We ran MACE-MPA-0 (machine-learned potential) on Sn3SiGe4 [P-43m, cubic] (biaxially strained by +2.4% in the (001) plane, cell otherwise fixed) and found that its energy relative to the unstrained structure is 9.427 meV atom⁻¹ and its mean in-plane stress σ∥ (positive = tensile) is 2.157 GPa.
We ran HSE06 hybrid DFT on hexagonal LaCl3 [P63/m, hexagonal] and found that its computed band-gap energy is 5.65 eV. When it is measured, the optical gap is 6.53 eV (10 K, luminescence excitation spectrum).